According to DD-RSH-CAM, InScCl4Br2 in C2 has a computed band gap of 5.9 eV.
According to PBEsol, GeSi7 in P-43m (+2.4% strain along the [111] axis, no transverse cell relaxation) has a computed band gap of 0.2 eV.
According to PBEsol, Al2NP in Pmn21 (remark: doubtful: the gap is so narrow that the bands may be crossed or inverted) has a computed band gap of 0.1 eV.
According to QSGW, SnMgO3 in P2_1/m has a computed band gap of 5.1 eV. Measurements on SnMgO3 (phase not stated) find an optical gap of 3.38 eV (film, direct allowed, spray-deposited from 1:1 Mg:Sn solution, annealed at 500 C, Tauc plot).
According to r²SCAN, Al2AuAgLa8 in I4/mmm ([100], [001] shear strain component = +3%) has a computed band gap of 0.0 eV.
According to HSE06, Zn4SeTe3 in R3m has a computed band gap of 1.6 eV.
According to HISS+SOC, Li5Pt in P-62m has a computed band gap of 0.0 eV.
According to DD-r²SCANH, HfTiS6 in Pm has a computed band gap of 1.6 eV.
According to CAM-B3LYP, Zn3Mg2STe4 in R3m (biaxially strained by +1% in the (11-20) plane) has a computed band gap of 4.5 eV.
At the r²SCAN+SOC level, Au3PtCa2 in R-3m shows a computed band gap of 0.0 eV.
According to DSH, 2H-AlAgO2 ([11-20], [0001] shear strain component = +2.25%) has a computed band gap of 3.3 eV. Experimentally, unstrained AlAgO2 (Pna21) has a band gap of 2.8 eV (powder).
According to HSE06, NaInSnF6 in P312 has a computed band gap of 4.4 eV.